Calculated properties

As2 Ba1 In2 (space group P2/m, No. 10), substitutional Se impurity at the As site (site 2 of 4), site fraction 1/16
functional: r2SCAN+rVV10
remark: doubtful
substitution energy: -0.18 eV

Pd6 S1 (space group P-31c, No. 163), substitutional Ni impurity at the Pd site, site fraction 1/36
functional: r2SCAN meta-GGA
lattice constant a: 5.070 Å
lattice constant c: 9.567 Å
mean distance from the doped site to its nearest neighbour: 2.075 Å
change in volume per atom: -0.716 %

LiGaO2 (space group R3m)
functional: DFT (PBEsol)
volume: 10.8 Å³/atom
measured: LiGaO2 (Pna21): volume 10.75 Å³/atom (diffraction)

Nb2 Pt1 Se6 (space group C2/m, No. 12)
functional: rVV10
volume: 22.9 Å³/atom

β-FeB, (001)-oriented surface, film thickness 5.9 Å
functional: r2SCAN meta-GGA
remark: doubtful
work function: 4.67 eV
measured: FeB (Pnma): work function 3.6 eV

Rb2 Se5 (space group C2/m, No. 12)
functional: PET-OMat-S+D3(BJ) (machine-learned potential)
shear modulus (Hill average): 10.57 GPa
Young's modulus (Hill average): 26.98 GPa
Poisson's ratio (Hill average): 0.276
longitudinal speed of sound in a polycrystal: 2.756 km/s
transverse speed of sound in a polycrystal: 1.534 km/s
elastic Debye temperature: 163.9 K

Rb2CuAgZn2S4 (space group C2/m)
functional: optB88-vdW
energy of mixing from RbAgZnS2 and RbCuZnS2 in the Cmme structure: -1.401 meV/atom

Ba2 H2 S1 (space group P-3m1, No. 164), (10-11)-oriented surface, film thickness 10.2 Å
functional: HSE06 hybrid DFT
electron affinity: 0.69 eV

Ag1 Cu1 Ni2 Ru2 (space group Pm, No. 6)
functional: HSEsol
net magnetic moment: 0.94 μB/atom

In2 N4 Sc1 Y1 (space group P4mm, No. 99)
functional: DFT-LDA
theoretical smallest direct gap: 0.522 eV

InGaF6 (space group R-3), Cd substituting for In, 1 in 4
functional: r2SCAN+D3(BJ)
net spin moment of the cell: 1 μB
largest spin moment on one atom: 0.178 μB

TaPt3S4Se4 (space group P3m1), neutral Se vacancy (site 4 of 4), 36-atom cell, from the pure elements
functional: PET-OMat-S (machine-learned potential)
remark: doubtful: it includes the strain energy of another functional's geometry
formation energy: 1.28 eV

La3 O6 Sc1 (space group Amm2, No. 38), (010)-oriented surface, film thickness 4.7 Å
functional: HSE06 hybrid DFT
mean distance to the nearest neighbour: 2.038 Å
distance between the film's outermost nuclei: 3.285 Å
shortest distance between two atoms: 1.857 Å

UMo2O6 (space group C2/m)
functional: r2SCAN meta-GGA
remark: doubtful: it includes the strain energy of another functional's geometry
formation energy: -2.59 eV/atom

Co4 Ga5 Rh1 (space group P4/mmm, No. 123), neutral Co-site vacancy (next to 6 Co and 8 Ga), simulation box of 40 atoms
functional: DFT (PBEsol)
density of states within about 0.4 eV of the Fermi level: 0.523 states/eV per atom
spin polarisation near the Fermi level: 4.74 %
largest spin moment on one atom: 0.435 μB

Cu1 Pd9 Pt2 (space group P4/mmm, No. 123), substitutional Cd impurity at the Pd site (site 4 of 4), doped with 11.1% cadmium
functional: r2SCAN meta-GGA
density of states within about 0.4 eV of the Fermi level: 1.179 states/eV per atom